Crystal	Symmetry	System	experiment	Functional	Volume per atom [Å³ per atom]
orthorhombic BiSbCl8	Pnma, #62	-	-	rev-vdW-DF2	29.6
rhombohedral RuFe15Nb8	R-3m, #166	-	-	r²SCAN	13.8
CaCu5-type Ni5Th	-	-	volume = 14.02 Å³/atom (diffraction)	r²SCAN	13.7
monoclinic WNiSiO6	Cc, #9	-	-	r2SCAN+U	11.0
orthorhombic NbRbCs2Se4	Cmc21, #36	-	-	HSEsol	38.2
orthorhombic VNbTe5	Cmcm, #63	NM calculation	-	r2SCAN+rVV10	27.3
hexagonal CoFeP	P-62m, #189	-	-	OFR2	10.6
cubic Sn4Cr3VTi8	P-43m, #215	-	-	r²SCAN	17.3
CuFeGaRhO5	Cmc21	-	-	r2SCAN+U+rVV10	10.0
orthorhombic BeMgTe2	Pmc21, #26	-	-	r2SCAN+rVV10	27.6
rhombohedral Mo2Zn3N4	R3m, #160	-	-	r²SCAN	11.0
orthorhombic NbGaCoO6	Pna21, #33	-	-	r2SCAN+U	11.9
hexagonal CuCs2O2	P6/mmm, #191	-	CuCs2O2 (I4/mmm): volume = 23.03 Å³/atom (diffraction)	r2SCAN+U+rVV10	30.3
trigonal Mo3SnSiN5	P-3, #147	-	-	r2SCAN+rVV10	13.0
tetragonal AuCu2Pd2Ni	P4/mmm, #123	-	-	r²SCAN	13.6
tetragonal Cu4Mn2Ba3As2Te4	I4/mmm, #139	-	-	r2SCAN+rVV10	24.6
tetragonal Pd5MgP4	P4/mbm, #127	-	-	r2SCAN+rVV10	15.4
monoclinic Ni2FeCr	C2/m, #12	-	-	r²SCAN	11.5
hexagonal Pt3Ti	P63/mmc, #194	-	Pt3Ti (P-3m1): volume = 14.61 Å³/atom (diffraction)	r²SCAN	15.1
SrHf2O5	Fddd	-	-	r²SCAN	13.7
CuNi9O10	P-1	-	-	r2SCAN+U	9.2
tetragonal CoMo2B2	P4/mbm, #127	-	-	r²SCAN	10.3
orthorhombic Ga3BaSbO5	Imma, #74	-	-	r²SCAN	17.6
tetragonal Co2Fe8Ba5As10	I4/m, #87	-	-	r²SCAN	21.3